Simulation summary

compound  space group  case  method  remark  result  lab value
Hg2SSe  R-3m  -  PBE  -  crystallographic density D<sub>x</sub> 9.221 g/cm³; mean nearest-neighbor separation 2.829 Å; length of lattice vector a 4.020 Å; cell parameter along the c axis 19.77 Å; Hg-site bond length averaged over the 6 nearest neighbours 2.847 Å  -
MoC  F-43m  -  PBEsol  -  N(E) within ~0.2 eV of E<sub>F</sub> 0.603 states/eV per atom; mean Fermi velocity ⟨v<sub>F</sub>⟩ 3.754 10⁵ m/s  -
CoFeB  Cm  +1.6% uniaxial deformation along [010]  PBEsol  -  length of lattice vector a 7.028 Å; lattice parameter b 4.211 Å; cell parameter along the c axis 6.964 Å; crystallographic density D<sub>x</sub> 8.096 g/cm³; mean nearest-neighbor separation 2.099 Å; shortest B–neighbor distance in the first coordination shell 2.049 Å  -
CdMg3O4  P3m1  -  HSE06  -  theoretical min. direct gap 2.594 eV  -
pyrite palladium diselenide  -  under uniaxial strain of -2.4% in the [110] direction, other dimensions fixed  PBEsol  -  theoretical VBM–CBM gap 0.00 eV  unstrained PdSe2 (layered pentagonal, Pbca): band gap 0.5 eV (optical transmission and reflection)
RbAu3Se2  P-3m1  -  r²SCAN  -  V/N 29.7 A^3/atom  volume 28.17 Å³/atom (diffraction)
MnCdSSe  R3m  -  PBEsol  not the ground state; doubtful  N(E) within ~0.2 eV of E<sub>F</sub> 0.162 states/eV per atom; spin polarization ratio near the Fermi energy 43.99 %  -
L10 AuCu  P4/mmm  -1% biaxial strain in the (001) plane  PBE  doubtful: the k-mesh, or the interpolation on it, may be too coarse  energy relative to the unstrained structure 0.919 meV/atom; ⟨σ<sub>∥</sub>⟩ (tension positive) -0.839 GPa  -
Hg<sub>2</sub>Sb<sub>2</sub>Te<sub>5</sub>  P-3m1  P-3m1 configuration, 43% heteroatomic pairs  LDA  doubtful: it includes the strain energy of another functional's geometry  energy relative to the P-3m1 ordering with 29% unlike pairs 21.43 meV/atom  -
AlN  Fm-3m  -  GW (G0W0@PBE)  -  theoretical min. direct gap 7.441 eV  AlN (F-43m): smallest direct gap 5.93 eV (film, spectroscopic ellipsometry)
Rh (rhodium)  P6<sub>3</sub>/mmc  -  r²SCAN  -  V/N 13.7 A^3/atom  Rh (Fm-3m): volume 13.75 Å³/atom (diffraction)
Au<sub>3</sub>IrTi<sub>4</sub>  P4/mmm  -  MACE-MPA-0 (machine-learned potential)  -  V/N 16.7 A^3/atom  -
GeBi<sub>2</sub>S<sub>2</sub>Te<sub>2</sub>  Cm  -  r²SCAN  -  directional harmonic mean hole mass ⟨1/m<sub>h</sub>*⟩⁻¹ 0.202 mₑ  -
CrTiCN  Cm  -1.2% biaxial strain in the (001) plane  LDA  -  theoretical VBM–CBM gap 0.00 eV  -
Li2SrNb2O7  I4/mmm  +1.5% uniaxial strain along [001]  SevenNet-l3i5 (machine-learned potential)  -  energy relative to the unstrained structure 0.645 meV/atom; uniaxial stress σ (positive in tension) 1.123 GPa  -
Ge<sub>2</sub>SiC  Pmm2  under 12 GPa  rSCAN  -  theoretical VBM–CBM gap 0.00 eV  -